First-principles data

r2SCAN+D3(BJ) gives Rb4Ta3NbO12 (Im-3m) a computed electronic band gap of 2.3 eV.
HSE06 gives ZrPd2Au (I4/mmm, tetragonal) (at 20 GPa) a computed electronic band gap of 0.0 eV.
r²SCAN gives LiAg2Al (Fm-3m, cubic) a computed electronic band gap of 0.0 eV.
PBE0 gives orthorhombic Sb2Se3 (Pnma, orthorhombic) (remark: doubtful: the k-mesh, or the interpolation on it, may be too coarse) a computed electronic band gap of 1.9 eV. When it is measured, the band gap is 1.2 eV (300 K).
HISS predicts that PtAl4 (R-3m, rhombohedral) has a computed electronic band gap of 0.0 eV.
HSE06 predicts that Nb3Al3Si2C4 (P-3m1, trigonal) has a computed electronic band gap of 0.0 eV.
HISS predicts that LaAu4Pd (F-43m, cubic) has a computed electronic band gap of 0.0 eV.
DD-RSH-CAM predicts that AlB2N3 (Imm2, orthorhombic) (+1% biaxial strain in the (010) plane) has a computed electronic band gap of 5.3 eV.
MS2 predicts that NaRhSe2 (P-3m1, trigonal) has a computed electronic band gap of 1.1 eV.
PBEsol gives GeSi5 (I-4m2, tetragonal) (at 2 GPa) a computed electronic band gap of 0.4 eV.
LDA predicts that MnFe2ZnN (P4/mmm, tetragonal) (+2% biaxial strain in the (110) plane, other dimensions held) has a computed electronic band gap of 0.0 eV.
HSE06 gives Lu2SiO5 (I41/amd, tetragonal) a computed electronic band gap of 5.0 eV. In the lab, Lu2SiO5 (C2/c) shows an optical gap of 6.6 eV (8 K).
HSE06 predicts that chalcopyrite CuInSe2 has a computed electronic band gap of 0.8 eV. Measurements on CuInSe2 (I-42d) find a band gap of 1.0 eV.
HSE06 predicts that Na5F4Br (I4/m) has a computed electronic band gap of 6.6 eV.
PBEsol+DMFT predicts that RbCrF6 (R-3) (-1.2% biaxial strain in the (0001) plane) has a computed electronic band gap of 0.0 eV.
HSE06 predicts that VMo (P4/mmm, tetragonal) (3 + 3 superlattice) has a computed electronic band gap of 0.0 eV.
v2-sregTM gives ZnIn2SnO6 (R3, rhombohedral) (-1.2% uniaxial strain along [0001]) a computed electronic band gap of 1.5 eV.
HSE06 gives Pt2CuAl (P4mm, tetragonal) a computed electronic band gap of 0.0 eV.
r²SCAN gives MgHN (Ama2, orthorhombic) a computed electronic band gap of 3.2 eV.
HISS+SOC predicts that ScPd2Cu (I4/mmm) has a computed electronic band gap of 0.0 eV.
PBEsol predicts that MgNi2O3 (C2/m, monoclinic) has a computed electronic band gap of 1.0 eV.
CAM-B3LYP predicts that CsK2BiF6 (R3, rhombohedral) (at 3 GPa) has a computed electronic band gap of 9.2 eV.
r2SCAN0 predicts that Ca2SSe (P4/mmm) (+1.5% biaxial strain in the (001) plane) has a computed electronic band gap of 4.2 eV.
DD-RSH-CAM+SOC predicts that ordered YHf0.5Zr0.5NO2 (C2, monoclinic) (on the lattice of La2HfZrN2O4) has a computed electronic band gap of 4.1 eV.